Calculated properties

NaO$_2$Br (C2/c) | v2-sregTM | calculated band gap: 1.79 eV
CuSr$_2$F$_6$ (Cmce), uniaxially strained by -0.5% along [100] | r2SCAN meta-GGA | lattice parameter a: 16.35 Å | unit-cell edge length b: 5.732 Å | lattice constant c: 5.728 Å | theoretical density: 4.365 g/cm³ | mean NN distance: 2.147 Å | d$_{min}$(Cu–first shell): 1.892 Å [lab value: CuSr2F6 (Cmce): a = 16.446, b = 5.708, c = 5.708 Å (diffraction, on the paper's own axes); unstrained CuSr2F6 (P-4b2): density = 4.36 g/cm³ (X-ray density, X-ray powder diffraction)]
MnFePtCo (Imm2), -2.4% uniaxial strain along [100] | PBEsol+DMFT | largest lasting magnetic moment of any d shell in the paramagnetic regime: 2.625 μ_B | instantaneous d-shell moment (maximum over sites): 3.099 μ_B
LaB$_4$C$_4$ (P$\bar{6}$m2) | PET-OMAD-S (machine-learned potential) | formation enthalpy: -0.04 eV per atom
Ru$_4$CrV$_5$ (P4/mmm) | GGA-PBEsol | elastic tensor component C$_{33}$: 403.3 GPa | elastic tensor component C$_{44}$: 100.4 GPa | ν$_{VRH}$: 0.333 | v$_L$ (polycrystal): 6.656 km/s | aggregate shear-wave velocity V$_S$: 3.333 km/s | Debye temperature (elastic): 475.1 K
HgCaPH (P6$_3$mc) | WC (remark: doubtful: it includes the strain energy of another functional's geometry) | formation enthalpy: -0.62 eV per atom
Ag$_3$RhSr$_4$ (R$\bar{3}$m) | HISS | calculated band gap: 0.00 eV
Nb$_5$Te$_4$ (I4/m), (001) plane strained biaxially by +1% | r2SCAN meta-GGA | density of states N(E) averaged over approximately E$_F$ ± 0.2 eV: 0.551 states/eV per atom | strain energy per atom: 2.072 meV per atom | avg. in-plane stress (+ = tension): 1.652 GPa